Computed values

- AlB2-type YSi2: GGA-PBEsol unit-cell parameter a 4.077 Å, cell length c 3.883 Å; vs measured: a = 3.83, c = 4.14 Å (diffraction)
- PbZnO2 (P21/m), (010) surface, 5.5 Å film: GGA-PBEsol ionization energy 5.2 eV
- Li2FeCoO4 (R-3m): GGA-PBEsol unit-cell parameter a 2.807 Å, cell length c 27.82 Å
- Hf2ZrS4Se2 (C2/m), freestanding sheet, 1 ML: r²SCAN hole effective mass (harmonic mean over directions) 0.241 m_0
- HfN (P63/mmc), (10-10) surface plane, film thickness 10.8 Å: PW91 workfunction 3.1 eV; vs measured: HfN (Fm-3m): work function 3.7 eV
- chalcopyrite InGaP2 (I-42d), (110) surface plane, film thickness 4.0 Å: PET-OMat-S (machine-learned potential) surface energy 0.5 J/m²
- Hf2Ta2VC5 (R3m): MACE-MPA-0 (machine-learned potential) formation energy per atom -0.8 eV/atom
- Mg5CdO6 (C2/m), (100) surface plane, film thickness 4.6 Å: GGA-PBE workfunction 3.8 eV
- Al3P2As (Imm2), (010) surface plane, film thickness 11.7 Å: GGA-PBE electron affinity 4.4 eV
- WMoTe2SSe (P1): PBE0@PBE calculated widest band gap in the vicinity of the Fermi level 1.809 eV, calculated energy gap between occupied and unoccupied states 1.809 eV
- α-Sn (Fd-3m): GGA-PBE (remark: doubtful) DOS near EF (about ±0.2 eV) 0.058 states/eV per atom
- Li2TaNbO6 (R-3), (11-20) surface plane, film thickness 10.3 Å: LDA electron affinity 4.2 eV
- Mg2Zn3O5 (C2/m): GGA-PBE formation energy per atom -1.9 eV/atom
- HfPdSi (Pnma), (010) surface, 7.7 Å film: PW91 workfunction 4.4 eV
- CdHgS2 (R3m), (11-20) surface plane, film thickness 4.2 Å: GGA-PBE surface energy 0.2 J/m²
- alpha-GeSe (Pnma), sheet, 1 layer: GGA-PBE ionization energy 4.5 eV; vs measured: GeSe (orthorhombic (GeS-type, Pnma)): ionisation energy 5.47 eV (photoemission)
- Li3Zn2SbO6 (C2/m): PBE0@PBE calculated min. direct gap 5.155 eV
- HfTaC2 (P4/mmm), (110) surface, 9.0 Å film: LDA calculated bandgap 0.0 eV
- M'-YTaO4 (P2/c): GGA-PBE (remark: doubtful: it includes the strain energy of another functional's geometry) formation energy per atom -3.3 eV/atom; vs measured: formation enthalpy -2067 kJ/mol (M' monoclinic, powder, 298 K, oxide melt solution calorimetry with literature oxide enthalpies)
- InGaAlAs3 (P3m1), (11-20) surface, 6.2 Å film: HSE06 ionization energy 5.5 eV
- clausthalite (PbSe): LDA unit-cell parameter a 6.049 Å, mass density 8.586 g/cc, nearest-neighbor distance averaged over all atoms 3.025 Å, shortest nearest-neighbor distance 3.025 Å; vs measured: a = 6.12 Å (cF8), density 8.26 g/cm³ (rock salt)
- TaAs2 (C2/m), (100) surface plane, film thickness 8.1 Å: r²SCAN nearest-neighbor distance averaged over all atoms 2.608 Å, slab thickness between the outermost nuclei 6.888 Å, shortest nearest-neighbor distance 2.531 Å
- Sr3CuFe2O6 (Pmmm): CHGNet 0.3.0 (machine-learned potential) bulk modulus 94 GPa
- CrOCl (Pmmn): r2SCAN+rVV10 electron effective mass 1.55 m_0